Simulation summary

crystal  space group  method  bulk modulus B0 [GPa]  expt.
ScHf2VMo2C6  R-3m  DFT-r2SCAN  274  -
Cu1 N1 Sc2  I4mm, no. 107  DFT-r2SCAN  134  -
Cs1 F2 Nb1 O2  Pc, no. 7  DFT-r2SCAN  53  -
Mg3 Ni1 O4  I4/mmm, no. 139  r2SCAN+U+rVV10  181  -
Ca1 Mg1 Si2 Y1  Pnma, no. 62  DFT-r2SCAN  66  -
B4 Ta1 W3  Imm2, no. 44  DFT-r2SCAN  344  Ta0.25W0.75B (alloy, Cmcm): bulk modulus 340 GPa (radial X-ray diffraction in a diamond-anvil cell)
F1 O2 V1  Pnma, no. 62  r2SCAN+rVV10  38  -
O3 Ti1 V2  P-3m1, no. 164  DFT-r2SCAN  195  -
Co1 Cu1 O2  C2/m, no. 12  r2SCAN+U  163  -
O3 Pd1 Zn1  R3c, no. 161  r2SCAN+rVV10  209  -
Mn1 Ni3 O4  Cmmm, no. 65  r2SCAN+U  198  -
Ni3B  R-3c  DFT-r2SCAN  211  -
B1 Re2 V1  Cmcm, no. 63  DFT-r2SCAN  335  -
B1 Fe6 Si2  P-62m, no. 189  DFT-r2SCAN  208  -
cinnabar (HgS)  -  r2SCAN+rVV10  25  bulk modulus 19.4 GPa (cinnabar, diamond-anvil powder XRD)
Cu3ScGa2O6  P63/mcm  r2SCAN+U  161  -
Be1 O12 W6  R-3, no. 148  DFT-r2SCAN  153  -
Pd1 S3 Si1  C2/m, no. 12  r2SCAN+rVV10  28  -
Sr2ZnAs2  Ibam  r2SCAN+rVV10  51  -
monoclinic Bi4Ti3O12  -  r2SCAN+U  85  -
RhIrAl6  P-6m2  DFT-r2SCAN  156  -
Ba1 O4 Tl1 V1  Pnma, no. 62  DFT-r2SCAN  53  -
Lu3Sc2Ge3  P63/mcm  DFT-PBEsol  87  -
N2 Se1 Ti3  P63/mmc, no. 194  DFT-r2SCAN  197  -
Cu1 O6 Ta1 V1  P21/c, no. 14  DFT-r2SCAN  123  -
Al4 Ge1 O8  C2/m, no. 12  DFT-r2SCAN  193  -
Au3SbS3  R3c  DFT-r2SCAN  32  -
As1 K2 S4 Sb1  Pc, no. 7  DFT-r2SCAN  15  -
Al2 Bi1 In1 Sb2  I-4m2, no. 119  r2SCAN+rVV10  50  -
Ac2 Ge2 O7  Fd-3m, no. 227  DFT-r2SCAN  171  -
half-Heusler LuPtBi  F-43m  r2SCAN+rVV10  108  -
O1 Zn1  Pnma, no. 62  r2SCAN+rVV10  115  O1 Zn1 (P63mc): bulk modulus 144.7 GPa (optical interferometry)